Simulation summary

With DFT-HSE06, we obtain for monoclinic K2PbCl4 in C2/m a computed minimum direct band gap of 4.531 eV.

Calculations on monoclinic CdSbO2F in P2_1/m (-1% uniaxial deformation along [010]) with SevenNet-l3i5+D3(BJ) (machine-learned potential) yield an energy relative to the unstrained structure of 0.415 meV atom⁻¹ and a uniaxial stress (tension positive) of -0.846 GPa.

Calculations on cubic FeZn7 in Fm-3m with MACE-MPA-0 (machine-learned potential) yield a mean atomic volume of 14.0 Å^3/atom.

Calculations on orthorhombic BaPdF5 in Immm (-0.5% biaxial strain parallel to (001)) with MACE-MPA-0 (machine-learned potential) yield a mean atomic volume of 19.7 Å^3/atom.

With rev-vdW-DF2, we obtain for SiSeS in P-4m2 a computed minimum direct band gap of 0.781 eV.

Calculations on triclinic CuAgAl2Te4 in P1 (+2% biaxial strain parallel to (001)) with DFT-HSE06 yield a computed electronic band gap of 0.78 eV.

With DFT-HSE06, we obtain for BaScRhO6 in P-31c a total magnetic moment per atom of 0.22 μB per atom.

With HSEsol, we obtain for rhombohedral Mg2LaTaO6 in R3 a computed minimum direct band gap of 5.865 eV.

With MACE-MPA-0 (machine-learned potential), we obtain for TaNb2TiCo8 in P3m1 a lowest optical phonon frequency at Γ (imaginary shown as negative) of 76.18 cm⁻¹.

Experiment gives GeS (Pnma) a volume of 20.48 Å³/atom (diffraction). Calculations on orthorhombic GeS in Imm2 with rev-vdW-DF2 yield a mean atomic volume of 22.7 Å^3/atom.

Calculations on rhombohedral MoPd3 in R-3m with EAM (force field) yield a mean atomic volume of 15.4 Å^3/atom.

With DFT-r2SCAN, we obtain for monoclinic PbGe3O8 in C2/m (+0.8% uniaxial deformation along [010]) a mean atomic volume of 10.4 Å^3/atom.